First-principles data

Within DFT-PBEsol, NaC₂S₂ (C2/m, no. 12) is found to have a V/N of 21.7 Å^3/atom.
Within DFT (LDA), PF₅ (P6₃/mmc, no. 194) (P = 0.5 GPa) is found to have a V/N of 11.4 Å^3/atom.
ordered Mg₀.₂Zn₀.₈S₀.₂Te₀.₈ (I4̄, no. 82) was studied in DFT-HSE06, where its V/N equals 27.8 Å^3/atom.
Within DFT (LDA), Lu₃C (Immm, no. 71) is found to have a V/N of 21.2 Å^3/atom.
VNi2Al3 (P4/mmm) was studied in rVV10, where its V/N equals 12.9 Å^3/atom.
Within HSE03, LaNiCuGa (R3m) (+1.5% uniaxial strain along [1-100]) is found to have a V/N of 19.2 Å^3/atom.
Within DFT-PBEsol, ordered In₀.₂₅Al₀.₇₅As (Pmm2, no. 25) is found to have a V/N of 24.0 Å^3/atom.
Within r2SCAN+rVV10, Co₂PdPt₅ (I4/mmm, no. 139) (uniaxially strained by +2.4% along [001]) is found to have a V/N of 14.4 Å^3/atom.
Within HSEsol, AgSn₂ (Fm3̄m, no. 225) ((111) plane strained biaxially by +0.8%) is found to have a V/N of 24.7 Å^3/atom.
ordered In₀.₅Ga₀.₂₅Al₀.₂₅As (Cm, no. 8) was studied in DFT-HSE06, where its V/N equals 25.5 Å^3/atom.
K₂NaP (F4̄3m, no. 216) was studied in DFT-PBEsol, where its V/N equals 26.5 Å^3/atom.
Within r2SCAN+rVV10, Ba₄Zr₃PbO₁₂ (Im3̄m, no. 229) (uniaxially strained by +1.6% along [111]) is found to have a V/N of 15.0 Å^3/atom.
Within DFT-PBEsol, Ca₂MgRh₂ (Immm, no. 71) is found to have a V/N of 20.8 Å^3/atom.
Within DFT-r2SCAN, MgTe (F4̄3m, no. 216) (uniaxially strained by -1.2% along [110]) is found to have a V/N of 33.6 Å^3/atom. Measurements on unstrained MgTe (P63mc) find a volume of 32.42 Å³/atom (diffraction).
Sc2SeP (R-3m) was studied in DFT-HSE06, where its V/N equals 19.4 Å^3/atom.
ordered AgSn₀.₅Ge₀.₅Te₂ (Fmm2, no. 42) was studied in DFT-PBEsol, where its V/N equals 31.4 Å^3/atom.